Simulation summary

Compound; Symmetry; Functional; Result; experimental value
alpha-Li2O; -; vdW-DF-cx; a 4.626 angstrom; a = 4.628 Å (antifluorite)
hexagonal MnPtGa; P63/mmc, #194; HSE06+D3; "a 4.318 angstrom; lattice parameter c 5.460 angstrom"; a = 4.334, c = 5.583 Å (single crystal, 300 K, single-crystal X-ray diffraction)
orthorhombic InVO4; -; HSE06; "a 5.719 angstrom; unit-cell edge length b 8.581 angstrom; lattice parameter c 6.660 angstrom"; a = 5.765, b = 8.542, c = 6.592 Å (on the paper's own axes)
GdPd; Cmcm, #63; PBE+D3; "a 3.705 angstrom; unit-cell edge length b 10.562 angstrom; lattice parameter c 4.532 angstrom"; a = 3.736, b = 10.55, c = 4.548 Å (diffraction, on the paper's own axes)
PbCl2-type ThS2; -; AM05; "a 7.194 angstrom; unit-cell edge length b 4.230 angstrom; lattice parameter c 8.561 angstrom"; a = 7.267, b = 4.273, c = 8.615 Å (diffraction, on the paper's own axes)
monoclinic K3YF6; -; vdW-DF-cx; "a 6.319 angstrom; unit-cell edge length b 6.604 angstrom; lattice parameter c 10.944 angstrom; angle between the a and c axes 124.34 °"; a = 6.338, b = 6.543 Å (single crystal, single-crystal X-ray diffraction, on the paper's own axes)
fluorite-type AuGa2; -; revPBE+D3; a 6.081 angstrom; a = 6.076 Å (C1)
B1 TaC; -; r2SCAN0; a 4.443 angstrom; a = 4.45 Å
orthorhombic Sb2S3; -; SCAN; "a 11.725 angstrom; unit-cell edge length b 3.850 angstrom; lattice parameter c 11.241 angstrom"; a = 11.314, b = 3.837, c = 11.234 Å (X-ray diffraction, on the paper's own axes)
YNi2B2C; I4/mmm, #139; r2SCAN+rVV10; "a 3.511 angstrom; lattice parameter c 10.385 angstrom"; a = 3.527, c = 10.553 Å (100 K)
ThOS; P4/nmm, #129; PBEsol; "a 3.939 angstrom; lattice parameter c 6.706 angstrom"; a = 3.96, c = 6.73 Å (PbFCl type)
Cu3N; Pm-3m, #221; r2SCAN+D4; a 3.774 angstrom; a = 3.815 Å (D0_9)
TiNiSb; F-43m, #216; BLYP; a 6.048 angstrom; a = 5.872 Å (diffraction)
Ca2AlTaO6; P21/c, #14; r2SCANh; "a 5.352 angstrom; unit-cell edge length b 5.411 angstrom; lattice parameter c 9.281 angstrom; angle between the a and c axes 125.08 °"; -
gamma-TiAl; -; revPBE; "a 2.841 angstrom; lattice parameter c 4.096 angstrom"; TiAl (tetragonal P4/mmm): a = 2.826, c = 4.074 Å (phase in multiphase Dy-doped Ti-Al alloy, XRD Rietveld refinement)
EuIn2As2; P63/mmc, #194; revPBE; "a 4.320 angstrom; lattice parameter c 18.177 angstrom"; a = 4.207, c = 17.889 Å (90 K, diffraction)